First-principles data

## hexagonal SnLaMg (P63/mmc, hexagonal)
r²SCAN results
a: 4.979 Å
cell length c: 7.793 Å
density: 5.596 g/cc
average nearest-neighbour interatomic distance: 3.074 Å

## monoclinic SnSi3C6 (Cm, monoclinic), at 10 GPa
r²SCAN results
a: 17.04 Å
b: 2.806 Å
cell length c: 4.301 Å
density: 4.590 g/cc
average nearest-neighbour interatomic distance: 1.720 Å
mean distance d_avg of the 4 nearest atoms from the Sn site: 2.431 Å

## cubic germanium diphosphide (Pa-3, cubic), at 4 GPa
r²SCAN results
a: 5.882 Å
density: 4.391 g/cc
average nearest-neighbour interatomic distance: 2.239 Å
shortest Ge–X distance (X in the first shell): 2.485 Å
distance from germanium to the furthest atom in its first coordination sphere: 2.485 Å
volume strain ε_V: -4.215 %

## cubic GaRhFeZr (F-43m, cubic), at 6 GPa
r²SCAN results
a: 6.092 Å
density: 9.391 g/cc
average nearest-neighbour interatomic distance: 2.638 Å
shortest Fe–X distance (X in the first shell): 2.638 Å
distance from iron to the furthest atom in its first coordination sphere: 2.638 Å
volume strain ε_V: -2.879 %

## SbAsN6 (R3), +1% uniaxial strain along [11-20]
r²SCAN results
a: 7.037 Å
cell length c: 6.564 Å
density: 4.930 g/cc
average nearest-neighbour interatomic distance: 1.579 Å
shortest Sb–X distance (X in the first shell): 2.160 Å
distance from antimony to the furthest atom in its first coordination sphere: 2.169 Å

## β-Si3N4 (P63/m)
r²SCAN results
a: 7.606 Å
cell length c: 2.906 Å
density: 3.201 g/cc
average nearest-neighbour interatomic distance: 1.732 Å
experiment: a = 7.608, c = 2.91 Å (β), density 3.1 g/cm³ (β, ceramic, hot-pressed)

## triclinic TaLa2NaS4O2 (P1, triclinic)
r²SCAN results
a: 5.985 Å
b: 6.595 Å
cell length c: 6.700 Å
density: 4.960 g/cc
average nearest-neighbour interatomic distance: 2.294 Å

## trigonal HgB2C8N8 (P-3m1, trigonal)
HSE06+D3 results
a: 7.833 Å
cell length c: 5.958 Å
density: 2.257 g/cc
average nearest-neighbour interatomic distance: 1.259 Å
shortest N–X distance (X in the first shell): 1.149 Å
distance from nitrogen to the furthest atom in its first coordination sphere: 1.153 Å
experiment: a = 7.817, c = 6.017 Å